Computed values

HSE06 run on Al2SeS, phosphorus dopant on a selenium site (P_Se) in a sheet, 1 in 9 finished: IP = 6.20 eV
RPBE run on hexagonal germanium(IV) oxide finished: mean atomic volume = 14.9 Å³ per atom [expt.: volume = 13.53 Å³/atom (diffraction)]
PBE run on (110)-oriented zinc blende SiGe surface, 7.9 Å film, hydrogen-capped finished: z_max − z_min of the non-H nuclei in the slab = 5.868 Å, smallest separation between two non-hydrogen atoms = 2.403 Å
PBE run on cubic Sr4ZrTi3O12 (Im-3m, no. 229) finished: mean atomic volume = 12.8 Å³ per atom
HSE06@PBE run on tetragonal PbZnPF (P4/nmm, no. 129) finished: calculated energy band gap = 0.69 eV
PBE+D3(BJ) run on In2GaP3 (I-4m2), (100) surface, 10.1 Å film (remark: doubtful: it includes the strain energy of another functional's geometry) finished: surface energy = 0.88 J m⁻²
PBEsol run on trigonal Ga6PN2As3 (P31m, no. 157) finished: electronic density of states near the Fermi level (within about 0.4 eV) = 0.082 states/eV per atom
PBE0@PBE run on LiSbSe2, nanosheet finished: calculated max. energy gap near E_F = 0.559 eV, calculated energy gap between occupied and unoccupied states = 0.559 eV
LDA run on (100)-oriented tetragonal Y3Au2 surface (P4/mbm, no. 127), 8.0 Å film (remark: doubtful: it includes the strain energy of another functional's geometry) finished: surface energy = 1.37 J m⁻²
r2SCAN run on (110)-oriented B1 aluminium nitride surface, 10.0 Å film finished: calculated minimum direct band gap = 1.534 eV [expt.: AlN (F-43m): smallest direct gap = 5.93 eV (film, spectroscopic ellipsometry)]
PET-MAD-S 1.6 (machine-learned potential) run on orthorhombic Ag2PdSn (Pmmn, no. 59) finished: bulk modulus K = 95 GPa
LDA run on rhombohedral GeSb2SeTe3 (R3m, no. 160) finished: mean atomic volume = 28.5 Å³ per atom